{"formula": "AgCuAl2S4", "sg": "I-42m", "xc": "B3PW91", "computed max. energy gap near E_F [eV]": 2.946, "computed electronic gap between occupied and empty levels [eV]": 2.946}
{"formula": "tetragonal CaCu2SiS4", "sg": "#121", "case": "neutral Si vacancy defect, 32 atoms per supercell", "xc": "HSE06 hybrid DFT", "computed max. energy gap near E_F [eV]": 1.939, "computed electronic gap between occupied and empty levels [eV]": 0.180, "net spin magnetic moment per cell [Bohr magnetons]": 4, "maximum spin magnetic moment on a single atom [Bohr magnetons]": 0.272}
{"formula": "monoclinic NiWO4", "sg": "#13", "case": "substitutional Cl on the O site (next to 1 Ni and 2 W), sublattice concentration 1/16", "xc": "HISS", "remark": "not the ground state", "computed max. energy gap near E_F [eV]": 2.331, "computed electronic gap between occupied and empty levels [eV]": 1.966, "net spin magnetic moment per cell [Bohr magnetons]": 7, "maximum spin magnetic moment on a single atom [Bohr magnetons]": 1.774, "measured": "NiWO4 (P2/c): optical gap 3.0 eV (from a Tauc plot that assumes an indirect gap, at room temperature, by optical absorption, on a platelet of compacted powder)"}
{"formula": "orthorhombic ordered AlP0.625Sb0.375", "sg": "#38", "case": "substitutional Ge on the P site (site 1 of 4), sublattice concentration 1/20", "xc": "HSE06 hybrid DFT", "remark": "doubtful: the k-mesh, or the interpolation on it, may be too coarse", "computed max. energy gap near E_F [eV]": 1.181}
{"formula": "V2O5", "sg": "C2/m", "case": "N substituting for O (3-fold site), 1 in 20", "xc": "MS-B86bl", "computed max. energy gap near E_F [eV]": 1.525, "computed electronic gap between occupied and empty levels [eV]": 1.525, "measured": "V2O5 (Pmmn): band gap 2.17 eV (n-type, bulk oxide)"}
{"formula": "cubic CsBaIrH6", "sg": "#216", "case": "neutral native Ba interstitial, 72 atoms per supercell", "xc": "HSE06 hybrid DFT", "computed max. energy gap near E_F [eV]": 3.671, "net spin magnetic moment per cell [Bohr magnetons]": 2, "maximum spin magnetic moment on a single atom [Bohr magnetons]": 0.092}
{"formula": "tetragonal AgIn3As2Te2", "sg": "#115", "xc": "HSE06 hybrid DFT", "computed max. energy gap near E_F [eV]": 0.526, "computed electronic gap between occupied and empty levels [eV]": 0.526}
{"formula": "trigonal MgCd4Zn3S8", "sg": "#156", "xc": "HSE06 hybrid DFT", "computed max. energy gap near E_F [eV]": 2.387, "computed electronic gap between occupied and empty levels [eV]": 2.387}
{"formula": "hexagonal NiCl2", "sg": "#186", "xc": "MN15", "computed max. energy gap near E_F [eV]": 5.122, "computed electronic gap between occupied and empty levels [eV]": 5.122, "maximum spin magnetic moment on a single atom [Bohr magnetons]": 1.571, "measured": "NiCl2 (CdCl2 type, R-3m): ordered moment 2.11 μB (for Ni); NiCl2 (R-3m): band gap 4.7 eV (single crystal, 100 K, photoconductivity)"}
{"formula": "monoclinic Y2Sc5AlN8", "sg": "#12", "xc": "HSE06 hybrid DFT", "computed max. energy gap near E_F [eV]": 1.181, "computed electronic gap between occupied and empty levels [eV]": 1.181}
{"formula": "monoclinic Al4N3P", "sg": "#6", "case": "substitutional O on the N site (site 2 of 3), sublattice concentration 1/12", "xc": "LAK", "computed max. energy gap near E_F [eV]": 0.869, "computed electronic gap between occupied and empty levels [eV]": 0.000}
{"formula": "Te2Se", "sg": "R3m", "case": "Bi substituting for Se, 1 in 16", "xc": "r²SCAN+D3(BJ)", "computed max. energy gap near E_F [eV]": 0.443, "computed electronic gap between occupied and empty levels [eV]": 0.000}
{"formula": "triclinic Rb6Ag3Cr3Se2Cl16", "sg": "#1", "case": "middle dopant pair", "xc": "DFT (PBEsol)", "remark": "doubtful", "computed max. energy gap near E_F [eV]": 0.249}
{"formula": "monoclinic ordered CdS0.6Te0.4", "sg": "#8", "case": "substitutional N on the S site (site 3 of 3), sublattice concentration 1/9", "xc": "r2SCAN meta-GGA", "computed max. energy gap near E_F [eV]": 0.794, "computed electronic gap between occupied and empty levels [eV]": 0.000, "measured": "CdS0.6Te0.4 (alloy): optical gap 1.54 eV (film, direct allowed transition, Tauc plot)"}
{"formula": "β-TeO3", "case": "substitutional Ta on the Te site, 6.25% Ta-doped", "xc": "DFT-LDA", "computed max. energy gap near E_F [eV]": 1.239, "computed electronic gap between occupied and empty levels [eV]": 0.000, "measured": "undoped TeO3 (VF3-type rhombohedral (phase I, beta-TeO3), R-3c): band gap 3.25 eV (powder)"}
{"formula": "Te2SeO7", "case": "two-dimensional (2D) nanosheet", "xc": "DFT (PBEsol)", "computed max. energy gap near E_F [eV]": 3.091, "computed electronic gap between occupied and empty levels [eV]": 3.091}
{"formula": "4H-SiC", "sg": "P63mc", "case": "As substituting for Si (site 2 of 2), 1 in 16", "xc": "HSE06 hybrid DFT", "computed max. energy gap near E_F [eV]": 2.878, "computed electronic gap between occupied and empty levels [eV]": 0.000, "measured": "undoped SiC (4H, P63mc): band gap 3.26 eV (300 K)"}
{"formula": "stannite Cu2CdSnTe4", "case": "substitutional Ag on the Cu site, sublattice concentration 1/8", "xc": "HSE06 hybrid DFT", "remark": "doubtful", "computed max. energy gap near E_F [eV]": 0.655}
{"formula": "trigonal KGeVCl6", "sg": "#149", "case": "neutral native Cl interstitial, 27 atoms per supercell", "xc": "r²SCANh", "computed max. energy gap near E_F [eV]": 0.949, "computed electronic gap between occupied and empty levels [eV]": 0.886, "net spin magnetic moment per cell [Bohr magnetons]": 5, "maximum spin magnetic moment on a single atom [Bohr magnetons]": 1.746}
{"formula": "tetragonal ordered In0.25Al0.75P", "sg": "#115", "xc": "HSE06 hybrid DFT", "computed max. energy gap near E_F [eV]": 2.228, "computed electronic gap between occupied and empty levels [eV]": 2.228}
{"formula": "tetragonal KTlTe2", "sg": "#140", "case": "substitutional In on the Tl site, sublattice concentration 1/8", "xc": "HSE06 hybrid DFT", "computed max. energy gap near E_F [eV]": 0.928, "computed electronic gap between occupied and empty levels [eV]": 0.928}
{"formula": "orthorhombic Na2Ga2GeS6", "sg": "#43", "case": "neutral native Na interstitial, 44 atoms per supercell", "xc": "HSE06 hybrid DFT", "computed max. energy gap near E_F [eV]": 2.522, "computed electronic gap between occupied and empty levels [eV]": 0.965, "net spin magnetic moment per cell [Bohr magnetons]": 1, "maximum spin magnetic moment on a single atom [Bohr magnetons]": 0.194, "measured": "undoped Na2Ga2GeS6 (orthorhombic, Fdd2): band gap 3.29 eV"}
{"formula": "monoclinic YSc5AlN7", "sg": "#8", "case": "neutral Sc vacancy defect (site 4 of 5), 42 atoms per supercell", "xc": "HSE06 hybrid DFT", "computed max. energy gap near E_F [eV]": 1.478, "computed electronic gap between occupied and empty levels [eV]": 0.000}
{"formula": "orthorhombic HgZnSSe", "sg": "#17", "case": "substitutional Sb on the Hg site, sublattice concentration 1/8", "xc": "DFT (PBEsol)", "computed max. energy gap near E_F [eV]": 0.633, "computed electronic gap between occupied and empty levels [eV]": 0.000}